Computed values

Sc4Re5Al3 in P-6m2 was studied in PBEsol, where its average linear CTE at room temperature from full quasi-harmonic PBEsol calculations equals 6.9 ×10⁻⁶ K⁻¹, its magnitude ratio of negative to positive mode contributions to the CTE at room temperature (PBEsol) equals 0.0 % and its mismatch between the PBEsol mean linear thermal expansion coefficient over 300–1000 K and 8 × 10⁻⁶ K⁻¹ equals 0.9 ×10⁻⁶ K⁻¹.

CuTh2PN2 in P63/mmc was studied in r2SCAN, where its magnetic moment per atom equals 0.00 Bohr magnetons per atom.

GeTaN3 in Cc was studied in r2SCAN, where its volumetric mass density equals 6.04 g/cm^3, its energy above the convex hull of competing phases equals 248 meV atom⁻¹ and its E_coh equals 5.75 eV/atom.

Within r2SCAN, ScMo2B6 in R-3m is found to have an average volume per atom of 9.0 Å^3/atom.

Within r2SCAN, ZrSiS (zirconium silicon sulfide) in P4/nmm is found to have an electron-phonon resistivity at 300 K of 19.3 μΩ·cm. As measured, it has a resistivity of 19.4 μΩ cm (tetragonal layered, single crystal, in the basal plane, 300 K, electrical transport).

β-Li3PO4 in Pmn21 was studied in r2SCAN, where its compression modulus equals 77 GPa.

CeCo6Ni6B6 in R-3m was studied in r2SCAN (remark: the magnetic order is undecided), where its maximum local moment m_max equals 1.26 Bohr magnetons, its volume magnetization μ0M equals 0.36 T and its absolute spin polarisation at the Fermi level equals 39 %.

LaPd3Ga2 in P6/mmm was studied in r2SCAN, where its magnetic moment per atom equals 0.00 Bohr magnetons per atom.

Within the Bethe-Salpeter equation (on r²SCAN's bands), Cs2Li6SeS3 in Cm (gap: G0W0) is found to have a BSE binding energy of the lowest singlet exciton of 0.541 eV and an energy difference ΔE between the first non-dark singlet state and the lowest singlet state of 12 meV.

Within r²SCAN+rVV10, HfGeSb2Te6 in Cm is found to have a calculated Eg (direct) of 0.51 eV.

Au3ScCl6 in R-3 was studied in r²SCAN+rVV10, where its volumetric mass density equals 5.90 g/cm^3, its energy above the convex hull of competing phases equals 36 meV atom⁻¹ and its E_coh equals 3.51 eV/atom.

baddeleyite-type NbON in P21/c was studied in r2SCAN, where its static dielectric constant ε0 equals 29.8.

VMoN2 in P63/mmc was studied in r2SCAN, where its maximum local moment m_max equals 1.23 Bohr magnetons, its volume magnetization μ0M equals 0.00 T, its absolute spin polarisation at the Fermi level equals 0.0 % and its energy change from FM to the most stable non-FM ordering equals -107 meV per magnetic atom.

Within r²SCAN+rVV10, CsSiPTe in Cc is found to have a magnetic moment per atom of 0.00 Bohr magnetons per atom.

SrTaN2 in P63/mmc was studied in r2SCAN, where its magnetic moment per atom equals 0.00 Bohr magnetons per atom.

Within Boltzmann equation in PET-MAD, on a structure that the potential relaxed and DFT didn't, CaYPS in R3m (temperature: 300) is found to have a direction-averaged lattice thermal conductivity at room temperature from the phonon BTE with a machine-learning interatomic potential of 7.12 W/mK, a maximum directional lattice thermal conductivity κ_lat at room temperature (BTE with MLIP force constants) of 7.88 W/mK, a phonon thermal conductivity κph in the direction where it is lowest, from the Boltzmann equation with an ML potential at room temperature of 5.60 W/mK, a lattice thermal conductivity anisotropy ratio κ_max/κ_min at room temperature (BTE, machine-learned potential) of 1.41, a MLIP-BTE average κ_lat at room temperature with no isotope scattering of 7.24 W/mK and a phonon ⟨Γ/ω⟩ at room temperature (MLIP, BTE) of 1.0 %.

RbBi(IO3)4 in Cc was studied in r²SCAN+rVV10, where its average volume per atom equals 16.2 Å^3/atom.

NaLiSO4 (lithium sodium sulfate) in P212121 was studied in r2SCAN, where its calculated Eg (direct) equals 6.52 eV.

Within r²SCAN+rVV10, SrIn3 in I4/mcm is found to have a magnetic moment per atom of 0.00 Bohr magnetons per atom.

Ca3AsI3 in Pm-3m was studied in HSE06+D3, where its calculated band gap equals 1.99 eV.

HfWSi in Pnma was studied in r2SCAN, where its spectral width of the hyperbolic region equals 0.00 eV, its chroma equals 0.00, its lightness in CIE L*a*b* colour space equals 76, its a* (+ red, − green) equals 0.00, its CIELAB yellow-blue coordinate b* equals 0.00 and its lowest plasma energy Ep over electric-field directions equals 2.82 eV.

Within derived from r²SCAN and from Eliashberg theory (on PBEsol's linear response), Li2AuSn in F-43m is found to have a thermodynamic critical field Hc at 0 K of 1 mT.

Na2Li4Br3Cl3 in P3m1 was studied in r2SCAN, where its clamped-ion dielectric permittivity ε(∞) equals 2.53, its frequency of the lowest Γ-point optical mode equals 25 cm^-1, its maximum phonon frequency ω_max at Γ (with NAC) equals 469 cm^-1 and its mean infrared-active phonon frequency equals 144 cm^-1.

Within r²SCAN+rVV10, RbSrAs in Pnma is found to have a ΔHf of -1.00 eV/atom.